Calculated properties

## Heusler Pd2ZrIn
rev-vdW-DF2 results
a-axis lattice constant: 6.582 Å
experiment: a = 6.536 Å (L2_1 Heusler, polycrystal, powder XRD)

## orthorhombic perovskite LaInO3, geometry optimized with r2SCAN
G0W0 from PBE results
calculated minimum direct energy gap: 4.36 eV

## rhombohedral BiFeO3 (R3c)
vdW-DF3-opt2 results
atomic volume: 12 Å^3/atom
experiment: volume = 12.48 Å³/atom (diffraction)

## KV2O4(IO3)3 (Ima2, orthorhombic)
LDA results
atomic volume: 14 Å^3/atom
experiment: volume = 15.30 Å³/atom (293 K, diffraction)

## TmPO4 (I41/amd)
r2SCANh results
top Γ-point phonon frequency ν_max with the long-range dipole-dipole (LO-TO) correction: 1214 cm⁻¹

## Cs2SO4 (Pnma)
PET-OMATPES (a learned potential that was trained on r2SCAN), at its own relaxed structure and not DFT's results
formation energy from the elements: -2.0 eV per atom
experiment: formation enthalpy = -1443 kJ/mol, or -2.137 eV/atom (orthorhombic)

## A15 V3Ge
r2SCAN+D4 results
bulk modulus B: 200 GPa
experiment: bulk modulus = 176.7 GPa (A15, 4 K, adiabatic)

## Heusler Ru2HfSn
r2SCAN+D3 results
atomic volume: 16 Å^3/atom